With optB88-vdW, we obtain for neutral antisite Si on the Ti sublattice (Si<sub>Ti</sub>) in orthorhombic TiNb<sub>2</sub>TaSi<sub>4</sub> in Pmm2, #25 (32-atom cell) a DOS within ~0.4 eV of E<sub>F</sub> of 0.494 states/eV per atom.

Calculations on the (010) surface of orthorhombic Al<sub>3</sub>AsSb<sub>2</sub> in Imm2, #44 (12.7 Å film) with PBEsol (remark: doubtful: it includes the strain energy of another functional's geometry) yield a specific surface energy of 0.60 J m⁻².

With PBE, we obtain for the (100) surface of Fe3PtNi2 in Cmmm (5.5 Å film) a magnetic moment of 1.79 μB/atom.

Calculations on the (11-20) surface of rhombohedral Li<sub>2</sub>NbBiO<sub>6</sub> in R-3, #148 (7.8 Å film) with HSE06@PBE yield an E<sub>vac</sub> − E<sub>CBM</sub> of 5.80 eV.

Calculations on a neutral vacancy on the O sublattice (V<sub>O</sub>) (site 3 of 4) in orthorhombic ordered Sn<sub>0.5</sub>Ge<sub>0.25</sub>Si<sub>0.25</sub>O<sub>2</sub> in Cmm2, #35 (24-atom cell) with LDA yield a mean outward relaxation of the nearest neighbours around the defect of -0.066 angstrom and a maximum displacement of a host atom from its unrelaxed position of 0.364 angstrom.

With PW91, we obtain for a (100)-oriented slab of MoO<sub>2</sub> (about 9 Å thick) a DOS within ~0.2 eV of E<sub>F</sub> of 0.722 states/eV per atom, a near-E<sub>F</sub> spin polarization of -10.61 % and a largest local magnetic moment (spin contribution) of 1.407 μB.

Calculations on a two-dimensional structure of ε-MoO<sub>3</sub> (1 layer) with HSEsol yield a computed VBM–CBM gap of 3.13 eV. Measurements on bulk MoO3 (orthorhombic alpha-MoO3, Pnma) find a band gap of 3.2 eV.

With PBE, we obtain for orthorhombic FeNi<sub>3</sub>B<sub>2</sub> in Fmm2, #42 an a of 4.223 angstrom, a b-axis length of 7.126 angstrom, a cell length c of 7.069 angstrom, a mass per unit volume of 7.916 g/cm^3, an average distance from each atom to its closest neighbor of 2.133 angstrom and a minimum distance between any two atoms of 2.112 angstrom.

Calculations on As replacing Te (As<sub>Te</sub>) (site 4 of 6) in trigonal ordered W<sub>0.25</sub>Mo<sub>0.75</sub>Se<sub>0.5</sub>Te<sub>1.5</sub> in P3m1, #156 (1 in 18) with LDA (remark: doubtful) yield a computed largest gap near E<sub>F</sub> of 0.349 eV.

Calculations on S replacing I (S<sub>I</sub>) (4-fold site) in orthorhombic CsI<sub>3</sub> in Pnma, #62 (1 in 24) with PBE yield a computed largest gap near E<sub>F</sub> of 1.216 eV and a computed E<sub>LUMO</sub> − E<sub>HOMO</sub> of 0.387 eV. As measured, undoped CsI3 (Pnma) has a band gap of 1.79 eV (single crystal).

With PBEsol, we obtain for Cd replacing In (Cd<sub>In</sub>) in hexagonal ordered InGa<sub>0.5</sub>Al<sub>0.5</sub>O<sub>3</sub> in P-6m2, #187 (1 in 6) a ΔE<sub>sub</sub> of 3.03 eV.

Calculations on a neutral vacancy on the Y sublattice (V<sub>Y</sub>) (next to 12 Al and 4 Y) in tetragonal LaY<sub>3</sub>Al<sub>8</sub> in P-4m2, #115 (24-atom cell) with PBE yield a DOS within ~0.4 eV of E<sub>F</sub> of 0.527 states/eV per atom.

With LDA, we obtain for the (11-20) surface of rhombohedral PbSnSSe in R3m, #160 (10.7 Å film) an ionization potential of 4.60 eV.

With r2SCAN, we obtain for orthorhombic AgAlTe<sub>2</sub> in Fdd2, #43 a computed VBM–CBM gap of 1.68 eV. Experiment gives AgAlTe2 (I-42d) a band gap of 2.3 eV.

Calculations on Pb4Hf3ZrS12 in Pm with PBE (remark: doubtful: it includes the strain energy of another functional's geometry) yield a formation energy from the elements of -1.14 eV per atom.

With PBE, we obtain for trigonal ordered Sn<sub>0.125</sub>Si<sub>0.875</sub> in P3m1, #156 a DOS within ~0.4 eV of E<sub>F</sub> of 0.090 states/eV per atom.

With PBEsol, we obtain for the (110) surface of 3C-SiC in F-43m (10.8 Å film, hydrogen-capped) a nucleus-to-nucleus film thickness excluding hydrogen atoms of 9.238 angstrom and a shortest distance between non-H atoms of 1.871 angstrom.

Calculations on monoclinic Hf<sub>2</sub>ZrSn<sub>3</sub>N<sub>8</sub> in C2/m, #12 with PET-OMat-S (machine-learned potential) yield a formation energy from the elements of -0.73 eV per atom.

With LDA+U, we obtain for rhombohedral SrPbTiSnO<sub>6</sub> in R3m, #160 (remark: doubtful: it includes the strain energy of another functional's geometry) an enthalpy of mixing ΔH<sub>mix</sub> from the R3m end members Pb<sub>2</sub>TiSnO<sub>6</sub> and Sr<sub>2</sub>TiSnO<sub>6</sub> of 2.474 meV per atom.

Calculations on neutral antisite In on the Ga sublattice (In<sub>Ga</sub>) in CuAu-type In<sub>0.5</sub>Ga<sub>0.5</sub>As (32-atom cell, from the pure elements) with LDA yield an E<sub>form</sub> of 0.18 eV.

With PBEsol, we obtain for M'-LuTaO<sub>4</sub> a formation energy from the elements of -3.29 eV per atom.

Calculations on InAlAsSb in R3m with PET-OMat-S (machine-learned potential) yield a formation energy from the elements of -0.22 eV per atom.

With PBE, we obtain for the (0001) surface of low quartz (SiO<sub>2</sub>) (5.5 Å film) a computed minimum direct band gap of 3.706 eV. In the lab, bulk SiO2 (P42/mnm) shows an optical gap of 8.75 eV (single crystal, 290 K, optical absorption threshold).

Calculations on a neutral C interstitial in Pd in Fm-3m (27-atom cell) with PBEsol yield a maximum displacement of a host atom from its unrelaxed position of 0.053 angstrom.